With HSE06, we obtain for In2Cr3F8 (space group P-1, no. 2) an electronic permittivity of 3.45, a refractive index of 1.86, a birefringence of 0.451, a reflectance below the gap of 0.090 and an electronic polarisability of 23.5 Å³ per formula unit.
Calculations on lisitsynite (KSi2BO6) with HSE06 yield an electronic permittivity of 2.41, a refractive index of 1.55, a birefringence of 0.001, a reflectance below the gap of 0.047 and an electronic polarisability of 9.33 Å³ per formula unit. Experimentally, it has a refractive index of 1.563 (at 589 nm, middle principal value, immersion).
Calculations on HfB2O5 (space group P2_1/c, no. 14) with r²SCAN yield an electronic permittivity of 3.78, an ionic permittivity of 7.15, a refractive index of 1.94, a birefringence of 0.027, a reflectance below the gap of 0.103 and an electronic polarisability of 7.80 Å³ per formula unit.
With HSE06, we obtain for Ga7AlO12 (space group P-1, no. 2) an electronic permittivity of 3.51, a refractive index of 1.87, a birefringence of 0.031, a reflectance below the gap of 0.092 and an electronic polarisability of 22.5 Å³ per formula unit.
Calculations on CsDy2Cu3S5 (space group Cmcm, no. 63) with r²SCAN (remark: has imaginary modes) yield an electronic permittivity of 7.03, a refractive index of 2.65, a birefringence of 0.085, a reflectance below the gap of 0.204, an electronic polarisability of 37.1 Å³ per formula unit and a highest polar longitudinal frequency of 352 cm-1.
With HSE06, we obtain for CaCo(SO4)2 (space group C2/m, no. 12) an electronic permittivity of 2.63, a refractive index of 1.62, a birefringence of 0.014, a reflectance below the gap of 0.056 and an electronic polarisability of 12.5 Å³ per formula unit.
With PBEsol+U, we obtain for Sr4IrO6 (space group R-3c, no. 167) an electronic permittivity of 6.32, an ionic permittivity of 10.6, a refractive index of 2.51, a birefringence of 0.171, a reflectance below the gap of 0.186 and an electronic polarisability of 24.3 Å³ per formula unit.
Calculations on CuP3O8 (space group C2/m, no. 12) with r²SCAN (remark: has imaginary modes) yield an electronic permittivity of 2.75, a refractive index of 1.66, a birefringence of 0.067, a reflectance below the gap of 0.061, an electronic polarisability of 12.9 Å³ per formula unit and a highest polar longitudinal frequency of 1333 cm-1.
With r²SCAN+U and HSE06, we obtain for Ag2CuFeO4 (space group P2/m, no. 10) an electronic permittivity of 8.41, an ionic permittivity of 5.13, a refractive index of 2.90, a birefringence of 0.371, a reflectance below the gap of 0.237 and an electronic polarisability of 16.4 Å³ per formula unit.
Calculations on alpha-UO2(OH)2 with HSE06 yield an electronic permittivity of 3.49, a refractive index of 1.87, a birefringence of 0.042, a reflectance below the gap of 0.092 and an electronic polarisability of 7.95 Å³ per formula unit. Experiment gives UO2(OH)2 (β, Pbca) a refractive index of 1.745 (at 589 nm, middle principal value).
Calculations on spinel Zr3N4 with HSE06 yield an electronic permittivity of 7.94, a refractive index of 2.82, a birefringence of 0.000, a reflectance below the gap of 0.227 and an electronic polarisability of 15.9 Å³ per formula unit. In the lab, Zr3N4 (phase not stated) shows a refractive index of 3.2.
With r²SCAN and r²SCAN+rVV10, we obtain for Mo3Te2Se4 (space group P-6m2, no. 187) an electronic permittivity of 13.5, an ionic permittivity of 0.59, a refractive index of 3.68, a birefringence of 1.609, a reflectance below the gap of 0.328 and an electronic polarisability of 39.7 Å³ per formula unit.
With HSE06, we obtain for Pb3Zn3WO6(PO4)2 (space group P321, no. 150) an electronic permittivity of 3.79, a refractive index of 1.95, a birefringence of 0.043, a reflectance below the gap of 0.103 and an electronic polarisability of 36.4 Å³ per formula unit.
Calculations on half-Heusler TiPtGe with HSE06 yield an electronic permittivity of 16.0, a refractive index of 4.00, a birefringence of 0.000, a reflectance below the gap of 0.360 and an electronic polarisability of 10.5 Å³ per formula unit.
Calculations on Ag2CuAsS4 (space group I-4, no. 82) with r²SCAN yield an electronic permittivity of 9.96, an ionic permittivity of 2.49, a refractive index of 3.16, a birefringence of 0.095, a reflectance below the gap of 0.269 and an electronic polarisability of 30.0 Å³ per formula unit.
Calculations on NaErO2 (space group C2/c) with r²SCAN yield an electronic permittivity of 3.42, an ionic permittivity of 11.1, a refractive index of 1.85, a birefringence of 0.093, a reflectance below the gap of 0.089 and an electronic polarisability of 5.60 Å³ per formula unit.
Calculations on Cu2O (space group Fd-3m) with HSE06 yield an electronic permittivity of 2.72, a refractive index of 1.65, a birefringence of 0.000, a reflectance below the gap of 0.060 and an electronic polarisability of 6.38 Å³ per formula unit. Experimentally, Cu2O (Pn-3m) has an electronic permittivity of 6.46. Experimentally, Cu2O (cuprite, Pn-3m) has a refractive index of 2.849 (298 K, red light).
With HSE06, we obtain for Ba4InNbO8 (space group Cmmm, no. 65) an electronic permittivity of 3.99, a refractive index of 2.00, a birefringence of 0.022, a reflectance below the gap of 0.111 and an electronic polarisability of 27.6 Å³ per formula unit.
Calculations on Sr2(CN2)F2 (space group P-3m1, no. 164) with HSE06 yield an electronic permittivity of 2.49, a refractive index of 1.58, a birefringence of 0.181, a reflectance below the gap of 0.050 and an electronic polarisability of 9.31 Å³ per formula unit.
With HSE06, we obtain for Li5CrCl8 (space group Cmmm) an electronic permittivity of 2.98, a refractive index of 1.73, a birefringence of 0.039, a reflectance below the gap of 0.071 and an electronic polarisability of 25.2 Å³ per formula unit.
With r²SCAN and r²SCAN+rVV10, we obtain for TlBr2 (space group Pnna, no. 52) an electronic permittivity of 4.32, an ionic permittivity of 6.68, a refractive index of 2.08, a birefringence of 0.059, a reflectance below the gap of 0.123 and an electronic polarisability of 13.2 Å³ per formula unit.
With HSE06, we obtain for CsXeF7 (space group P213) an electronic permittivity of 2.41, a refractive index of 1.55, a birefringence of 0.000, a reflectance below the gap of 0.047 and an electronic polarisability of 11.8 Å³ per formula unit.
Calculations on CdCl2-type CdBr2 with r²SCAN and r²SCAN+rVV10 yield an electronic permittivity of 3.83, an ionic permittivity of 3.57, a refractive index of 1.96, a birefringence of 0.158, a reflectance below the gap of 0.105 and an electronic polarisability of 10.0 Å³ per formula unit. In experiments on CdBr2 (R-3m), the refractive index is 2.027 (at 589 nm, middle principal value).
With r²SCAN and HSE06, we obtain for BaRhTeO6 (space group P312, no. 149) an electronic permittivity of 4.02, an ionic permittivity of 6.44, a refractive index of 2.00, a birefringence of 0.348, a reflectance below the gap of 0.112 and an electronic polarisability of 16.5 Å³ per formula unit.